We ran r2SCAN+rVV10 on the Bi$_2$Mg$_5$Te$_2$(0001) surface (No. 164) and found that its ionisation energy is 4.99 eV.
We ran r2SCAN+rVV10 on the AlLiC(011) surface (No. 62) and found that its ionisation energy is 3.15 eV.
When the (001) surface of VWO5 (C2/m) is calculated with r2SCAN+U+rVV10, the ionisation energy is 7.22 eV.
We ran r2SCAN+rVV10 on the HfCs$_2$O$_3$(001) surface (No. 62) and found that its ionisation energy is 3.30 eV.
When the (100) surface of RbGa3O5 (Pna21) is calculated with r2SCAN, the ionisation energy is 5.51 eV.
When the zircon-type scandium(III) phosphate(100) surface is calculated with r2SCAN, the ionisation energy is 7.93 eV.
When the cubic perovskite strontium zirconium oxide(110) surface is calculated with r2SCAN, the ionisation energy is 6.02 eV.
When the Sn$_3$Mg$_2$Se$_5$S$_3$(100) surface (No. 198) is calculated with r2SCAN+rVV10, the ionisation energy is 6.00 eV.
We ran r2SCAN+U+rVV10 on the Cr$_2$Fe$_2$O$_9$(001) surface (No. 15) and found that its ionisation energy is 8.48 eV.
We ran r2SCAN on the alpha-germanium(II) sulfide(100) surface and found that its ionisation energy is 5.09 eV. Experimentally, GeS (orthorhombic (GeS-type, Pnma)) has an ionisation energy of 5.7 eV (photoemission).
We ran r2SCAN on the N-niobia(001) surface and found that its ionisation energy is 6.34 eV. In the lab, Nb2O5 (phase not stated) shows an ionisation energy of 7.79 eV.
When the SnSrS$_2$(0001) surface (No. 166) is calculated with r2SCAN, the ionisation energy is 4.84 eV.